| Formula | Space group | Case | Method | Remark | Result | experimental value |
|---|---|---|---|---|---|---|
| Ag₂SiS₃ | P2₁/c, no. 14 | antimony on the sulfur site (Sb_S) (site 3 of 3), on 1 of 12 sublattice sites | DD-RSH-CAM | - | calculated E_LUMO − E_HOMO 1.233 eV; total spin magnetic moment of the cell 1 μ_B; maximum spin magnetic moment on a single atom 0.241 μ_B | - |
| Rb₂PdO₂ | Immm, no. 71 | (010) slab, film thickness 9.2 Å | DFT (PBEsol) | - | E_vac − E_VBM 2.90 eV | - |
| LaPdIn₄Ga₂ | P4/mmm, no. 123 | cadmium on the indium site (Cd_In), on 1 of 16 sublattice sites | DFT (PBEsol) | - | density of states within about 0.4 eV of the Fermi energy 0.310 states/eV per atom | - |
| Na | Im-3m | - | DFT (r2SCAN) | - | density of states within about 0.4 eV of the Fermi energy 0.443 states/eV per atom; G_VRH 2.75 GPa; Young's modulus (Voigt–Reuss–Hill average) 7.38 GPa; elastic stiffness constant C11 8.45 GPa; elastic stiffness constant C12 7.34 GPa; elastic stiffness constant C44 6.74 GPa | shear modulus 2.52 GPa (bcc), Young's modulus 6.8 GPa (bcc), C11 7.6 GPa, C12 6.3 GPa (cubic, single crystal, 298 K, adiabatic), C44 4.2 GPa (cubic, single crystal, 298 K, adiabatic) |
| BaSiF₆ | Fm3̄m, no. 225 | (110) slab, film thickness 6.0 Å | hybrid DFT (HSE06) | - | surface energy σ 0.45 J/m² | - |
| Ca₅VO₆ | C2/m, no. 12 | - | r2SCAN+D3(BJ) | not the ground state | maximum spin magnetic moment on a single atom 2.408 μ_B | - |
| TaCoNiSi3 | R3m | In substituting for Si (next to 3 Co and 1 Ni), 1 in 12 | DFT (r2SCAN) | - | length of lattice vector a 3.887 Å; c-axis length 19.72 Å; average distance from the dopant site to its 4 nearest neighbors 2.477 Å; ΔV/V (per-atom volumes) 3.255 % | - |
| CdAl₂SnO₆ | R3, no. 146 | neutral aluminum monovacancy (V_Al) (site 1 of 2), 40 atoms per supercell | DD-r2SCANH | - | total spin magnetic moment of the cell 3 μ_B; maximum spin magnetic moment on a single atom 0.597 μ_B | - |